Simulation summary

* ZrPd₂Cu in No. 139, -4.5% (110) biaxial strain, out-of-plane dimension fixed: SevenNet-l3i5 (machine-learned potential) strain energy per atom 76.99 meV/atom, mean in-plane normal stress in the tension-positive convention -18.40 GPa
* NbNi2Al8 in Immm, +1.5% biaxial strain in the (100) plane: r2SCAN+rVV10 strain energy per atom 3.939 meV/atom, mean in-plane normal stress in the tension-positive convention 2.933 GPa
* SiGe in No. 164: GW (G₀W₀@r2SCAN) computed bandgap energy 1.1 eV [experimental value: Si0.5Ge0.5 (alloy, amorphous): optical gap 1.45 eV (film, hydrogenated a-Si,Ge:H, about 50 at.% Ge, glow discharge, Tauc plot)]
* Ti₃SeTe₅ in No. 156: rev-vdW-DF2 mean atomic volume 26 Å3/atom
* ZrSnS₂Te₂ in No. 164: BEEF-vdW Voigt–Reuss–Hill shear modulus 8.75 GPa, Hill-averaged Young's modulus 22.52 GPa, elastic constant C11 69.51 GPa, elastic constant C12 22.11 GPa, elastic constant C13 2.88 GPa, elastic constant C33 14.28 GPa
* Rb2Al2BiAsH2 in Pm, -2.4% uniaxial strain along [010], other dimensions held: DFT (PBEsol) strain energy per atom 3.210 meV/atom, uniaxial tensile stress (negative in compression) -1.645 GPa
* tetragonal strontium molybdate, external pressure of 8 GPa: DFT (LDA) computed bandgap energy 3.8 eV
* Li2HPS4 in P1, -3% uniaxial strain along [100], other dimensions held: DFT (PBEsol) strain energy per atom 1.854 meV/atom, uniaxial tensile stress (negative in compression) -1.008 GPa
* orthorhombic LaInO3 in Pnma: DFT (PBEsol) mean atomic volume 14 Å3/atom [experimental value: volume 13.97 Å³/atom (295 K, diffraction)]
* SnZrSSe3 in P21/m: MVS electron effective mass 0.89 m_0
* InGaAl₂BP₅ in No. 8: hybrid DFT (HSE06) computed bandgap energy 1.4 eV
* Cu₆InSn in No. 187, +1.5% (0001) biaxial strain: optPBE-vdW mean atomic volume 15 Å3/atom
* Fe₇InN₂ in No. 225, +1.5% (001) biaxial strain, out-of-plane dimension fixed: hybrid DFT (HSE06) density of states N(E) averaged over approximately EF ± 0.2 eV 0.264 states/eV per atom, spin polarisation in the vicinity of the Fermi level -30.12 %, max. atomic spin moment ms 3.126 μ_B
* CaCu4In2Sn in R-3m: hybrid DFT (HSE06) computed bandgap energy 0.0 eV
* LaZnGe in P63/mmc: SevenNet-l3i5 (machine-learned potential) lowest zone-centre optic mode frequency (negative when imaginary) 23.34 cm⁻¹
* TaPt₂Ni in No. 139, under uniaxial strain of +2% in the [001] direction: BEEF-vdW computed bandgap energy 0.0 eV